First-principles data

TM predicts that Sc incorporated on the Ba sublattice in LiBaP (space group #187) (on 1 of 8 sublattice sites) (remark: doubtful: the moment doesn't fit the electron count, so bands are partly filled on this k-mesh) has a net spin magnetization integrated over the cell of 0.889 μ_B and a maximum site-projected spin moment of 0.277 μ_B.

hybrid DFT (HSE06) predicts that Ni2Pt2Al3Si5 (space group #42) (remark: doubtful: it includes the strain energy of another functional's geometry) has a ΔE_mix vs. P4/mmm NiPtAl4 and P4/mmm NiPtSi4 of -120.3 meV/atom.

PET-OMat-S (machine-learned potential) predicts that Sc incorporated on the Ag sublattice in chalcopyrite AgInS2 (on 1 of 8 sublattice sites) has a substitution energy of -1.88 eV.

hybrid DFT (HSE06) gives Na3Bi (space group #165) a calculated E_gap of 0.19 eV. In the lab, Na3Bi (6-layer polytype, P63/mmc) shows a band gap of 0.07 eV (film, 4 layers, 4.5 K, scanning tunnelling spectroscopy).